[DFT (r2SCAN)] Y2IrGa8 in P4/mmm: volume = 18.5 Å³/atom
[DFT (r2SCAN)] HfSc in Pmma, no. 51: volume = 23.2 Å³/atom
[r2SCAN+U] NiGeO2 in P1: volume = 12.6 Å³/atom
[r2SCANh] Ga₇Ag₁₆SbB₈S₃₂ in I4̄, no. 82: volume = 19.1 Å³/atom
[DFT (r2SCAN)] Os in Fm-3m: volume = 14.1 Å³/atom; vs experimental value: Os (P63/mmc): volume = 13.99 Å³/atom (diffraction)
[DFT (r2SCAN)] In2SnTe in P4/nmm: volume = 30.6 Å³/atom
[DFT (r2SCAN)] Al₂Cr₃B₂ in Cmmm, no. 65: volume = 10.8 Å³/atom
[r2SCAN+rVV10] Cd11Zn4HfTe16 in I-42m: volume = 33.0 Å³/atom
[DFT (r2SCAN)] AgMg2GaTe4 in I-42m: volume = 32.2 Å³/atom
[r2SCAN+rVV10] CoPrB in P4/nmm, no. 129: volume = 17.2 Å³/atom
[r2SCAN+rVV10] MgRb₂Cl₄ in I4/mmm, no. 139: volume = 28.2 Å³/atom
[DFT (r2SCAN)] rock-salt PrN: volume = 17.7 Å³/atom; vs experimental value: volume = 16.73 Å³/atom (diffraction)